Computed values

monoclinic LaTaO4 (lanthanum tantalate) (P2/c, no. 13)
functional: r²SCAN+D3(BJ)-ATM
formation energy: -3.54 eV/atom

monoclinic Mg2Zn (C2/c, no. 15)
functional: GGA-PBE
shortest interatomic distance d_min: 2.919 Å

trigonal SnSi5(11-20) slab (P3m1, no. 156), 6.0 Å slab, dangling bonds saturated with H
functional: HSE06@PBE
theoretical energy band gap: 2.10 eV

orthorhombic TaNbAsP(010) slab (Imm2, no. 44), film thickness 3.4 Å
functional: GGA-PBE
valence band maximum below the vacuum level: 4.86 eV

monoclinic Nb4P4Se3S (C2, no. 5)
functional: PET-MAD-S 1.6 (machine-learned potential)
G_VRH: 66.97 GPa
modulus of elasticity (Hill average): 169.8 GPa
highest zone-center phonon frequency of the computed cell: 344.9 1/cm
mixing energy relative to NbPSe and NbPS in the Immm structure: 7.854 meV atom⁻¹
polycrystalline Poisson's ratio ν (Hill average): 0.268
longitudinal wave velocity of the polycrystalline aggregate: 5.845 km s⁻¹

AlAs (aluminum arsenide)
functional: GFN1-xTB (tight binding)
longitudinal wave velocity of the polycrystalline aggregate: 5.161 km s⁻¹
transverse acoustic velocity vT in polycrystalline form: 2.655 km s⁻¹
θD from the mean sound velocity: 317.3 K
experimental value: longitudinal speed of sound 5.7 km/s (approximate, derived from GaAs/AlAs superlattice line frequencies with elastic model, along growth axis, Raman folded acoustic phonons), Debye temperature 417 K (sphalerite)

alpha-germanium selenide (Pnma, no. 62)
functional: WC
theoretical energy band gap: 0.55 eV
experimental value: band gap 1.08 eV (indirect)

zircon-type BTaO4
functional: GGA-PBEsol
average volume per atom: 8.8 Å³ per atom
experimental value: volume 8.82 Å³/atom (diffraction)

MnP-type nickel monosilicide(100) slab, film thickness 10.4 Å
functional: DFT-LDA
theoretical energy band gap: 0.00 eV
experimental value: bulk NiSi (Pnma): band gap 0 eV (metallic, no gap)

zinc-blende SiGe (F-43m), (110) surface, 5.9 Å film, hydrogen-capped
functional: revTPSS
E_vac − E_CBM: 3.26 eV

Al4P2S3, slab model of the (11-20) surface, film thickness ~8 Å, plane indexed on the ordered lattice, Te replacing the outermost S atoms
functional: GGA-PBE
theoretical energy band gap: 0.00 eV

tetragonal Fe2AsI (P4mm, no. 99)
functional: PBE+D3(BJ)
density of electronic states g(E) within roughly 0.2 eV on either side of the Fermi level: 0.566 states/eV per atom
⟨vF⟩: 3.129 10⁵ m/s
spin polarization around the Fermi energy: -6.69 %
max. atomic spin moment ms: 2.252 Bohr magnetons

trigonal TiVI6 (P-31m, no. 162), neutral hydrogen at an interstitial site, 24-site supercell
functional: GGA-PBE
density of electronic states g(E) within roughly 0.4 eV on either side of the Fermi level: 0.604 states/eV per atom
spin polarization around the Fermi energy: 62.07 %
net μ_spin per cell: 7.841 Bohr magnetons
max. atomic spin moment ms: 1.437 Bohr magnetons

NbRu2Al (P4/mmm), neutral Ru-on-Nb antisite, 32-atom cell
functional: WC
density of electronic states g(E) within roughly 0.4 eV on either side of the Fermi level: 0.401 states/eV per atom

orthorhombic GeSiC(010) slab (Imm2, no. 44), film thickness 5.1 Å
functional: GGA-PBEsol
surface energy per unit area: 1.66 J/m2

tetragonal GeSi5N8 (I-4, no. 82), neutral missing nitrogen atom (next to 3 Si), relative to the pure elements, supercell of 28 atoms
functional: revPBE
remark: doubtful: it includes the strain energy of another functional's geometry
formation energy E_f: 4.87 eV

tetragonal Ti2MnCo(110) slab (P4/mmm, no. 123), film thickness 6.2 Å
functional: GGA-PBE
remark: doubtful
workfunction: 4.30 eV

α-Si3N4 (P31c), Bi substituting for Si (site 2 of 2), 1 in 12
functional: HSEsol
remark: doubtful
net μ_spin per cell: 0.000 Bohr magnetons
max. atomic spin moment ms: 0.000 Bohr magnetons

rhombohedral InGaSSe (R3m, no. 160)
functional: PBE+D3
remark: doubtful: it includes the strain energy of another functional's geometry
formation energy: -0.62 eV/atom

monoclinic V2NbTe6 (C2/m, no. 12)
functional: MACE-MPA-0 (machine-learned potential)
G_VRH: 14.11 GPa
modulus of elasticity (Hill average): 35.74 GPa
highest zone-center phonon frequency of the computed cell: 239.2 1/cm

rhombohedral Mg2Zn5O7 (R3m, no. 160), copper substituting for zinc (site 5 of 5), 1/15 substitution
functional: vdW-DF-cx
theoretical widest DOS gap near the Fermi level EF: 0.502 eV
theoretical occupied-unoccupied gap: 0.000 eV

rhombohedral CdHgAsI(11-20) slab (R3m, no. 160), film thickness 6.7 Å
functional: DFT-LDA
theoretical energy band gap: 1.47 eV

PdTaNbSe6 (Cm)
functional: rVV10
remark: doubtful: it includes the strain energy of another functional's geometry
formation energy: -0.59 eV/atom

Hf9W4S (P63/mmc), neutral Hf-on-W antisite (next to 6 Hf and 6 W), 28-atom cell, from the pure elements
functional: GGA-PBEsol
formation energy E_f: 0.93 eV